crystal	space group	case	expt.	theory	result
monoclinic Cu₂SiS₃	Cc	at 2.5 gigapascals	Cu2SiS3 (Cc) at ambient pressure: band gap = 2.56 eV (powder)	HSE06	calculated smallest direct gap 2.661 eV; hole mass (harmonic mean over directions) 0.735 m_e
BaSrAg2Sb2	P-3m1	-	-	GW (G₀W₀@r2SCAN)	calculated smallest direct gap 0.952 eV